DFT results

TaNbCN (Amm2) (started as Pm) was studied in r²SCAN, where its calculated band gap equals 0.00 eV. CaZrO3 (P4mm, no. 99) (lattice fixed to that of PbZrO3) was studied in HSE06@PBE, where its calculated band gap equals 4.99 eV. Within RPBE, ScSn2BiO6 (P4/mmm, no. 123) is found to have a calculated band gap of 0.00 eV. Within HSE, a 2D sheet of VS2 (ε_biax = -2.4% in plane) is found to have a calculated band gap of 0.00 eV. Sr2HfFeO6 (Fm-3m, no. 225) (ferromagnetic (111) sheets with alternating magnetization) was studied in GGA-PBE, where its calculated band gap equals 0.00 eV. Within HSE06@PBE, HfZrS2Se2 (P-3m1, no. 164) (uniaxial strain ε = +3% along [1-100]) is found to have a calculated band gap of 1.00 eV. Within r²SCAN, Al4N3F3 (C2) (+1% biaxial strain in the (001) plane) is found to have a calculated band gap of 3.70 eV. Within GW (G₀W₀@LDA), SrTiO3 (R3m, no. 160) (lattice fixed to that of BaTiO3) is found to have a calculated band gap of 4.13 eV. Experimentally, unstrained SrTiO3 (Pm-3m) has a band gap of 3.2 eV (powder, photoelectrochemical photocurrent spectrum). Within HSE06@PBE, α-Si3N4 (P31c, no. 159) ((0001) in-plane biaxial strain of -0.75%) is found to have a calculated band gap of 6.28 eV. Measurements on unstrained Si3N4 (P31c) find an optical gap of 5.6 eV (powder, diffuse reflectance edge). Within PBEsol0, rock-salt LiCl is found to have a calculated band gap of 8.50 eV. As measured, it has a band gap of 9.4 eV (rock salt, mostly low-temperature values). YFe2CoH6 (Amm2, no. 38) was studied in GGA-PBE, where its calculated band gap equals 0.00 eV. Within HSE06@PBE, MgCdHfGeO6 (R3, no. 146) is found to have a calculated band gap of 4.70 eV. Within HSE, InSnBr3 (Pnma) is found to have a calculated band gap of 2.49 eV. Within PBE0, CdMnSe2 (Cm, no. 8) (uniaxial strain ε = +2.25% along [001]) is found to have a calculated band gap of 2.81 eV. Mn2PBr (Cm, no. 8) (uniaxial strain ε = -1% along [100]) was studied in r²SCAN, where its calculated band gap equals 0.00 eV. MgZnSn2O6 (R3, no. 146) was studied in PBE+D3, where its calculated band gap equals 1.66 eV.